First-principles data

Formula  Space group  Functional  Volume [Å³ per atom]  measured
tetragonal Ni₂ScSi₃  No. 139  r2SCAN meta-GGA  14.0  -
monoclinic Hf₂LiCsS₅  No. 12  r2SCAN+rVV10  24.6  -
orthorhombic CuRbS  No. 62  r2SCAN+rVV10  31.8  -
HgTi2Si2N5  R-3m  DFT (PBEsol)  11.7  -
Cs3SbTe4  I-43m  r2SCAN+rVV10  46.5  -
1T-niobium diselenide  No. 164  r2SCAN+rVV10  22.0  NbSe2 (P-6m2): volume = 21.56 Å³/atom (diffraction)
MgHg2ZnS4  Pmn21  r2SCAN meta-GGA  23.4  -
RbMo3S3  P63/m  r2SCAN meta-GGA  22.6  -
orthorhombic Ni₃Ta₂Se₈  No. 55  r2SCAN meta-GGA  21.6  -
tetragonal CuSr₂NS  No. 123  r2SCAN meta-GGA  20.3  -
rhombohedral Th₂CuN₃  No. 166  r2SCAN meta-GGA  17.6  -
Cs3NbO4  I-43m  DFT (PBEsol)  24.7  -
triclinic As₈O₁₁  No. 1  r2SCAN meta-GGA  16.9  -
monoclinic BeP₂O₄F₄  No. 15  r2SCAN meta-GGA  13.2  -
orthorhombic Al₂NiSc  No. 63  r2SCAN meta-GGA  15.8  -
tetragonal CuRbO  No. 139  r2SCAN+rVV10  21.2  volume = 22.04 Å³/atom (diffraction)
monoclinic Pt₂MgCaO₆  No. 12  r2SCAN meta-GGA  13.1  -
monoclinic AuLiS₂  No. 8  DFT (PBE)  21.9  -
Re2P  Pnma  r2SCAN meta-GGA  13.6  volume = 13.62 Å³/atom (diffraction)
orthorhombic MnBa₂S₃  No. 62  r2SCAN+rVV10  26.9  volume = 27.66 Å³/atom (293 K, diffraction)
monoclinic MoVKO₆  No. 9  r2SCAN meta-GGA  14.8  -
rhombohedral Mg₂PI  No. 166  r2SCAN meta-GGA  23.8  -
IrHg4  Im-3m  r2SCAN meta-GGA  24.7  -
YSn3Sb4  Pm-3m  DFT (PBE)  30.3  -
orthorhombic Ag₂SrGeS₄  No. 23  r2SCAN+rVV10  22.1  -
SrMg2Ag3  P6/mmm  r2SCAN meta-GGA  22.8  -
tetragonal Rh₉Zr₈Sb₉  No. 119  r2SCAN meta-GGA  21.4  -
orthorhombic Y₂C₂O₁₀S  No. 43  r2SCAN meta-GGA  11.9  -
monoclinic BiRb₂SbTe₄  No. 10  r2SCAN+rVV10  37.6  -
PdAgH2  R-3m  r2SCAN meta-GGA  10.1  -
L12 PbPt₃  -  r2SCAN meta-GGA  17.1  volume = 16.71 Å³/atom (diffraction)
cubic ordered Cs₀.₅Rb₀.₅F  No. 225  r2SCAN+rVV10  21.1  -